## NbCr3 (Immm)
LDA results
remark: doubtful: it includes the strain energy of another functional's geometry
heat of formation: 0.1 eV/atom

## AlGa2NAs2 (Imm2)
GGA-PBEsol results
V/N: 18 Å³ per atom

## Ti2Cu3 (C2/m)
GGA-PBEsol results
density of states N(E) averaged over approximately E_F ± 0.2 eV: 0.751 states/eV per atom
arithmetic mean of the Voigt and Reuss shear moduli: 47.94 GPa
VRH-averaged elastic modulus E: 129.7 GPa
free-carrier plasma energy averaged over all directions: 3.131 eV
mean ρ_0 × λ over crystal directions: 14.30 10⁻¹⁶ Ω m²
Poisson's ratio from the Hill-averaged bulk and shear moduli: 0.352

## β-Si3N4, (0001) biaxial strain, ε = +1%
r²SCAN results
theoretical minimum vertical band gap: 5.270 eV
measured: unstrained Si3N4 (γ, spinel, Fd-3m): band gap 5.05 eV (direct)

## TeSe3O12 (P2)
GGA-PBEsol results
remark: doubtful
static ε_r: 14

## SiC (Cmmm), at 8 GPa
HSE06+D3(BJ) results
V/N: 13 Å³ per atom
measured: SiC (R3m) at ambient pressure: volume 10.33 Å³/atom (diffraction)

## CrB-type YGe, [100] axis strained uniaxially by -3.6%
HSE06 results
remark: without LO-TO splitting
top zone-centre optical mode: 217 cm-1

## ZrTe2S6 (C2/m)
HSE06+D3(BJ) results
theoretical minimum vertical band gap: 1.355 eV